| Formula | Space group | System | Method | Remark | Result | experiment |
|---|---|---|---|---|---|---|
| ilmenite-type SnZnO3 | - | Ta_{Sn} defect, substituted fraction x = 1/8 | DFT (PBEsol) | - | computed largest gap near EF 1.538 eV; computed E_gap (HOMO-LUMO) 0.000 eV | undoped SnZnO3 (R-3): optical gap 3.7 eV (at an unstated temperature, by optical absorption) |
| TiMoN2 | P-3m1 | (10-10) surface, 9.8 Å film | DFT-LDA | - | work function Φ 4.5 eV | - |
| monoclinic Ag3CuPt6Ti2 | Cm, no. 8 | - | rVV10 | doubtful: it includes the strain energy of another functional's geometry | enthalpy of mixing ΔH_mix from the Cmmm end members TiPt3Ag2 and TiPt3Cu2 14.42 meV/atom | - |
| orthorhombic TaLaO4 | Cmc21, no. 36 | Pt_{Ta} defect, substituted fraction x = 1/4 | DFT (PBEsol) | - | total magnetic moment per cell 1 Bohr magnetons; largest atomic spin magnetic moment 0.304 Bohr magnetons | - |
| TiBi4 | C2/c | (001) surface, 6.8 Å film | HISS | doubtful | EA 4.3 eV | - |
| cubic CuPt7 | Fm-3m, no. 225 | Mg_{Pt} defect (next to 2 Cu and 10 Pt), substituted fraction x = 1/28 | r2SCAN meta-GGA | - | cell parameter a 7.806 Å; mean dopant–neighbour distance over the 12 closest atoms 2.742 Å; atomic volume change ΔΩ/Ω0 0.001 % | - |
| VNICl3 | - | S_{Cl} defect (site 3 of 3) in a sheet, dopant: S, 5.56% | r2SCAN meta-GGA | - | total magnetic moment per cell 1 Bohr magnetons; largest atomic spin magnetic moment 0.426 Bohr magnetons | - |
| monoclinic Hf3Sc2YN6 | C2/m, no. 12 | neutral Hf_{Sc} defect, supercell size: 36 atoms, reference: pure elements | r2SCAN meta-GGA | - | E_form 0.8 eV | - |
| monoclinic VCoS3 | P21/m, no. 11 | - | SevenNet-0 (machine-learned potential) | - | bulk modulus B0 62 GPa | - |
| tetragonal Ru6NbTa3Ca2 | I4mm, no. 107 | - | DFT (PBEsol) | - | mean atomic volume 17 Å³ per atom | - |
| rhombohedral Sn2AlNaO6 | R3, no. 146 | - | DFT-LDA | - | mean atomic volume 11 Å³ per atom | - |
| L12 Rh3Ta | - | Cd_{Ta} defect, substituted fraction x = 1/8 | OFR2 | - | DOS within ~0.4 eV of EF 0.700 states/eV per atom | - |
| triclinic GaAlAg2SSe3 | P1, no. 1 | - | BEEF-vdW | doubtful: it includes the strain energy of another functional's geometry | ΔEf -0.6 eV atom⁻¹ | - |
| orthorhombic Zn2CdS3 (100) surface | Imm2, no. 44 | d_slab = 5.8 Å | HISS | - | VBM depth below vacuum 7.0 eV | - |
| tetragonal Pd7V (100) surface | I4/mmm, no. 139 | d_slab = 3.9 Å | HSEsol | - | DOS within ~0.2 eV of EF 0.458 states/eV per atom | - |
| trigonal Zn8NbTi3 | P3m1, no. 156 | Al_{Zn} defect (site 1 of 4), substituted fraction x = 1/24 | r2SCAN+rVV10 | doubtful: it includes the strain energy of another functional's geometry | substitution energy -0.3 eV | - |
| monoclinic Pb3Sn5Ca4Eu2 | C2, no. 5 | - | r2SCAN meta-GGA | - | DOS within ~0.4 eV of EF 0.791 states/eV per atom; spin polarization P close to the Fermi level 47.79 %; largest atomic spin magnetic moment 6.970 Bohr magnetons; enthalpy of mixing ΔH_mix from the Immm end members EuCa2Sn4 and EuCa2Pb4 7.228 meV/atom | - |
| WSnS3Se | Imm2 | (110) surface, 10.2 Å film | HSE06 hybrid DFT | - | work function Φ 5.7 eV | - |
| Y8As3Te4Se | R-3m | neutral Y vacancy (next to 3 As and 3 Te), 32-atom cell | r2SCAN meta-GGA | - | DOS within ~0.4 eV of EF 0.334 states/eV per atom | - |
| tetragonal Ag4CaP2 (001) surface | P42/mnm, no. 136 | d_slab = 6.1 Å | optB88-vdW | doubtful: it includes the strain energy of another functional's geometry | surface energy 1.0 J m-2 | - |
| Ba2Zn6Sn3 | P31m | Cs substituting for Ba, 1 in 6 | PET-OMat-S (machine-learned potential) | - | substitution energy 1.8 eV | - |
| NiBi2F8 | C2/m | - | LDA+U | not the ground state | largest atomic spin magnetic moment 1.810 Bohr magnetons | - |
| trigonal Zn2Cu2Ca3P4 | P-3m1, no. 164 | neutral Vac_{P} defect (3-fold site), supercell size: 33 atoms, reference: pure elements | HSE06 hybrid DFT | doubtful: it includes the strain energy of another functional's geometry | E_form 4.5 eV | - |
| rhombohedral Zn3Cd5Se6Te2 | R3m, no. 160 | Mg_{Zn} defect (site 1 of 3), substituted fraction x = 1/9 | HSE06 hybrid DFT | - | substitution energy -1.2 eV | - |